Simulation summary

Within r2SCAN+U and HSE06, Na2MnSiO4 (Pc) is found to have a static dielectric constant of 5.6.

Within DFT-r2SCAN, LHO (La$_2$Hf$_2$O$_7$) (Cmc2$_1$) is found to have a static dielectric constant of 32.8. In the lab, La2Hf2O7 (amorphous) shows a static permittivity of 18 (approximate, MBD film on Si).

chromium(III) carbodiimide (Cr$_2$(CN$_2$)$_3$) (R-3c) was studied in r2SCAN and HSE06, where its static dielectric constant equals 9.9.

Within DFT-r2SCAN, thallium pyrovanadate (Tl$_4$V$_2$O$_7$) (P-3m1) is found to have a static dielectric constant of 24.6.

Within DFT-r2SCAN, MoNa$_4$O$_2$N$_2$ (P-1) is found to have a static dielectric constant of 6.8.

Within r2SCAN and r2SCAN+rVV10, gallium monosulfide (GaS) (P-6m2) is found to have a static dielectric constant of 8.1. In experiments on GaS (P63/mmc), the static permittivity is 8.63 (average over crystal directions).

Within r2SCAN and r2SCAN+rVV10, thallium selenide iodide (Tl$_6$SeI$_4$) (P4/mnc) is found to have a static dielectric constant of 18.4.

Pd$_2$CsF$_5$ (Imma) was studied in r2SCAN and HSE06, where its static dielectric constant equals 6.0.

Within DFT-r2SCAN, Ca2ZnAsP (Cmc21) is found to have a static dielectric constant of 16.6.

CoYBa$_2$O$_5$ (P2$_1$/c) was studied in r2SCAN+U and HSE06, where its static dielectric constant equals 20.8.

Within DFT-r2SCAN, sodium zinc orthosilicate (Na$_2$ZnSiO$_4$) (Pna2$_1$) is found to have a static dielectric constant of 7.5.

Within r2SCAN+U and HSE06, VAlSbO$_6$ (P4$_2$nm) is found to have a static dielectric constant of 20.9.

UPb$_2$TeO$_8$ (P2$_1$/c) was studied in DFT-r2SCAN, where its static dielectric constant equals 21.6.

CrAlFeO$_4$ (C2/c) was studied in r2SCAN+U and HSE06, where its static dielectric constant equals 12.9.

Within r2SCAN+U and HSE06, GaFeNiO$_4$ (P4$_1$22) is found to have a static dielectric constant of 11.6.

Within r2SCAN and r2SCAN+rVV10, tritin octafluoride (Sn$_3$F$_8$) (P2$_1$/c) is found to have a static dielectric constant of 15.2.

gallium orthotantalate (GaTaO$_4$) (Pnc2) was studied in DFT-r2SCAN, where its static dielectric constant equals 22.8.

SnBaTeO$_6$ (P-31c) was studied in DFT-r2SCAN, where its static dielectric constant equals 9.4.

antifluorite dirubidium sulfide was studied in r2SCAN and r2SCAN+rVV10, where its static dielectric constant equals 5.6.

Within r2SCAN+U and HSE06, MnLaSrSbO$_6$ (Pc) is found to have a static dielectric constant of 18.6.

calcium tetrafluoroborate (Ca(BF$_4$)$_2$) (C2/m) was studied in DFT-r2SCAN, where its static dielectric constant equals 3.9.

Within r2SCAN and r2SCAN+rVV10, Bi$_2$Ca$_2$Sr$_2$S (I4/mmm) is found to have a static dielectric constant of 24.6.

BaNpO$_4$(OH)·H$_2$O (P-1) was studied in DFT-r2SCAN, where its static dielectric constant equals 9.5.

NaC$_2$O$_3$N$_2$H$_3$ (P2$_1$/m) was studied in DFT-r2SCAN, where its static dielectric constant equals 5.1.